Simulation summary

| Compound | Symmetry | System | Method | Remark | Room-temperature resistivity [uOhm cm] | experiment |
|---|---|---|---|---|---|---|
| Ti-Ta compound TiTa2 | I4/mmm, #139 | lattice parameters set to TiV2 values | DFT (r2SCAN) | doubtful | 41.2 | - |
| Ta2Nb4C3N3 | P3m1, #156 | - | DFT (r2SCAN) | - | 52.8 | - |
| titanium tantalum palladium germanide Ti2TaPd3Ge3 | Amm2, #38 | - | DFT (r2SCAN) | doubtful | 82.0 | - |
| Sr-Y-Zn compound SrYZn | P4/nmm, #129 | - | DFT-PBEsol | doubtful | 161.4 | - |
| CaLaTeSe | R3m, #160 | - | DFT-PBEsol | - | 39.3 | - |
| rhenium trioxide | P4/mmm, #123 | - | DFT-PBEsol | - | 5.2 | ReO3 (Pm-3m): resistivity = 9.2 μΩ cm (295 K) |
| palladium antimonide Pd7Sb | Fm-3m, #225 | - | DFT-PBEsol | - | 35.7 | - |
| tantalum hafnium molybdenum phosphide Ta2HfMoP4 | Pmm2, #25 | - | DFT (r2SCAN) | doubtful | 40.1 | - |
| Ru-Rh-Pt compound RuRh2Pt | P4/mmm, #123 | - | DFT (r2SCAN) | - | 8.4 | - |
| La-Pd-Pt compound La2PdPt | Amm2, #38 | lattice parameters set to La2PdCu values | DFT (r2SCAN) | - | 21.1 | - |
| hexagonal molybdenum phosphide | - | +1.5% biaxial strain parallel to (0001), zero out-of-plane strain | DFT-PBEsol | - | 11.2 | - |
| MgNbCu4 | F-43m | - | DFT-PBEsol | - | 44.4 | - |